First-principles data

Compound	Symmetry	System	Theory	Remark	Calculated bandgap energy [eV]	experiment
CoC2N2S2	C2/m	-	HSE	-	2.77	band gap 3.2 eV (powder, diffuse reflectance)
CaAuSb	P63mc	-	HSE	-	0.00	-
MgZn6O7	R3m	-	r²SCAN	-	1.33	-
Co₂CuTi₂	Immm	-	HSE12s	-	0.00	-
B₄Ni₂Ta	Immm	-	PBEsol+DMFT	-	0.00	-
Br₂CaZn	R3̄m	lattice fixed to that of CaHgBr₂	r²SCAN+rVV10+SOC	-	2.62	-
ScTi2Zn6	P6/mmm	on the lattice of ScZr2Zn6	AM05	-	0.00	-
hcp Ar	P6₃/mmc	under 8 GPa	evGW0@r²SCAN	-	14.05	Ar (solid) at ambient pressure: band gap 14.15 eV (20 K, from exciton series limit, vacuum ultraviolet reflectance)
AsNiTi	P6₃/mmc	lattice fixed to that of HfNiAs	r²SCAN	-	0.00	-
TaMoGa	I4mm	-	rSCAN	-	0.00	-
Na2SrSbF	P4/mmm	on the lattice of Na2SrBiF	AK13	-	1.92	-
AlCu₂S₃SeTl	P1	-	r²SCAN	-	0.28	-
γ-NOTa	-	(001) plane strained biaxially by -1.6%	DFT-LDA	-	2.10	unstrained NOTa (C2/m): optical gap 2.15 eV (roughly, at an unstated temperature)
AgAsCl₆K	C2	-	WC	-	0.00	-
Ge₂LaPt₂Sc	P3̄m1	-	r²SCAN	-	0.00	-
Si2CN4	Aea2	+2.4% uniaxial strain along [100], other dimensions held	HISS	-	6.49	-
F₆NaOs	R3̄	-	r²SCANh	-	3.16	-
NV	P6̄2m	lattice fixed to that of TiN	HSE	-	0.00	unstrained NV (NaCl type, Fm-3m): band gap 0 eV (a metal, no gap)
PbSe₃TeZn₃	R3m	lattice fixed to that of CdZn₃Se₃Te	HSE12	-	1.71	-
Ga3AsBi2	P3m1	-	r²SCAN+D3(BJ)	-	0.00	-
GaSi₂Y₂	C2/m	-	HSE	-	0.00	-
Fe₃Se₄	Fd3̄m	-	HSE12	not the ground state	0.00	Fe3Se4 (C2/m): band gap 0 eV (metallic, no gap)
CGeSi₅Sn	Pmm2	applied [001]–[010] shear of +4.5%	DFT-LDA	-	0.00	-
Co₂GeTi	Fm3̄m	-	mTASK	-	0.00	-